First-principles data

Task: estimate the PET-OMat-S (machine-learned potential) result for a nanosheet of ordered Ta₀.₂₅Nb₀.₇₅S₂.
Answer: maximum zone-centre phonon frequency ω_max of the modelled cell 373.9 cm-1

Q: What does DFT-r2SCAN give for the (100) surface of HfO2 (Pca21) (10.4 Å film)?
A: The electron affinity χ is 2.75 eV.
In experiments on HfO2 (phase not stated), the electron affinity is 2.5 eV.

Q: What does BLYP give for the (100) face of NiCoFe (I4mm, no. 107) (d_slab = 3.7 Å)?
A: The N(E) within ~0.2 eV of EF is 1.192 states/eV per atom, the spin polarisation near the Fermi level is -75.62 % and the maximum site-projected spin moment is 2.925 μB.

Task: estimate the DFT-PBEsol result for TaYO₄ (P2₁, no. 4).
Answer: mean interatomic distance between tantalum and its 7 nearest neighbouring atoms 2.058 Å

Task: estimate the rev-vdW-DF2 result for a nanosheet of BiSbSeTe₂ (P2/m, no. 10) (1 ML).
Answer: cleavage energy Ecl 0.34 J/m2

Task: estimate the PW91 result for the (010) face of ordered Hf₀.₅Zr₀.₅N (C2/m, no. 12) (d_slab = 6.5 Å).
Answer: N(E) within ~0.2 eV of EF 0.439 states/eV per atom

Task: estimate the DFT-r2SCAN result for the (100) face of GaMoAs (I4mm, no. 107) (d_slab = 6.6 Å).
Answer: theoretical E_gap 0.00 eV

Task: estimate the DFT-PBE result for the (110) face of BiLiPd₂ (Fm3̄m, no. 225) (d_slab = 6.8 Å).
Answer: N(E) within ~0.2 eV of EF 0.427 states/eV per atom

Task: estimate the DFT-PBE result for the (101̄0) face of MgSr₂H₆ (P3̄m1, no. 164) (d_slab = 14.1 Å).
Answer: ionization potential 2.77 eV

Q: What does optB86b-vdW give for ordered W₀.₅Mo₀.₅O₃ (Pm, no. 6) (remark: doubtful)?
A: The hole effective mass (harmonic mean over directions) is 1.771 m_0.

Q: What does DFT-r2SCAN give for CoTi (Pm-3m)?
A: The N(E) within ~0.4 eV of EF is 0.625 states/eV per atom, the spin polarisation near the Fermi level is 63.67 %, the isotropic shear modulus μ (Hill approximation) is 87.79 GPa, the Young's modulus (Voigt–Reuss–Hill average) is 222.7 GPa, the C11 is 275.2 GPa and the C12 is 102.8 GPa.
Experiment gives it a shear modulus of 54 GPa, a Young's modulus of 143 GPa, a C11 of 203 GPa (rectangular parallelepiped resonance) and a C12 of 129 GPa (rectangular parallelepiped resonance).

Q: What does DFT-PBE give for the (001) surface of BaAg2SnS4 (I222) (4.2 Å film)?
A: The electron affinity χ is 3.83 eV.

Task: estimate the DFT-PBEsol result for a film, in (100) orientation, of CaCO (thickness ~9 Å, Si replacing the outermost C atoms).
Answer: mean nearest-neighbour distance 1.736 Å, z_max − z_min of the atomic positions 9.450 Å and nearest-neighbour distance from a substitution site to the rest of the slab 1.702 Å

Q: What does DFT (LDA) give for Al₃Zn₂Ni₅ (P4/mmm, no. 123)?
A: The N(E) within ~0.4 eV of EF is 0.484 states/eV per atom.

Task: estimate the DFT (LDA) result for the (010) face of TiGeO₄ (Cmmm, no. 65) (d_slab = 6.4 Å) (remark: doubtful: it includes the strain energy of another functional's geometry).
Answer: surface energy per unit area 1.06 J/m2

Task: estimate the DFT-PBE result for Ge replacing P (Ge_P) in ordered In₀.₅Al₀.₅P₀.₅Sb₀.₅ (R3m, no. 160) (1 out of 7).
Answer: lattice parameter a 4.315 Å, length of lattice vector c 21.16 Å, avg. dopant–NN distance (4 neighbors) 2.588 Å and atomic volume change ΔΩ/Ω0 0.887 %